Calculated properties

## Ti3C2Si (P63/mmc), N substituting for C, 1 in 16
PBEsol results
substitution energy: -2.13 eV

## Li2AgSn2 (I41/amd, #141)
PBEsol results
a: 4.553 Å
length of lattice vector c: 19.80 Å
theoretical density: 5.813 g cm⁻³
mean nearest-neighbour distance: 2.735 Å
minimum nearest-neighbour distance: 2.728 Å
measured: a = 4.563, c = 20.182 Å (single crystal, single-crystal X-ray diffraction)

## CoNiSi4 (R-3m), (11-20) surface, 7.6 Å film
LDA results
surface energy σ: 1.89 J/m²

## ordered Ni6Al0.5Ga0.5Si (I4/mmm, #139)
revTPSS results
mean atomic volume: 10.6 A^3/atom

## rutile TiO2
LDA results
mean atomic volume: 10.1 A^3/atom
measured: volume 10.41 Å³/atom (diffraction)

## Na2TaO3 (C2/m), Cd substituting for Na (site 2 of 3), 1 in 12
PET-OMat-S (machine-learned potential) results
substitution energy: 3.50 eV

## Si2N2O, (010) slab, roughly 8 Å in thickness, outermost N sites occupied by Sb
PBE+D3 results
ionization potential (IP): 4.03 eV

## ordered W0.5Mo0.5 (010) (Cmmm, #65), 8.9 Å slab
PBEsol results
surface energy σ: 3.36 J/m²

## TaVC (P3m1), neutral V-on-Ta antisite, 27-atom cell
r²SCAN results
mean outward NN displacement Δr around the defect: -0.028 Å
largest displacement of a host atom: 0.029 Å

## InAlO3 (R32, #155)
PBE results
mean atomic volume: 10.9 A^3/atom

## In3PAs2 (C2221)
PBEsol results
lowest optical phonon frequency at Γ (imaginary shown as negative): 50.71 cm⁻¹

## Ti5NiBPb2 (Amm2)
MACE-MPA-0 (machine-learned potential) results
Debye temperature from elastic wave velocities: 311.7 K